First-principles data

Experimentally, Ca2Nb2O7 (phase not stated) has a band gap of 4.3 eV (powder). CAM-B3LYP gives Ca₂Nb₂O₇ [C2/m] a calculated band gap of 8.92 eV. As measured, SnSSe (alloy, P-3m1) has a band gap of 1.59 eV (nanostructure, diffuse reflectance). HSE predicts that SnSSe [I4₁md] (+1% uniaxial strain along [110]) has a calculated band gap of 1.41 eV. HSE predicts that K₂Na₂PbO₄ [C2/m] has a calculated band gap of 2.30 eV. r²SCAN predicts that HfCu₃S₄ [I4̄2m] (on the lattice of TiCu3S4) has a calculated band gap of 0.00 eV.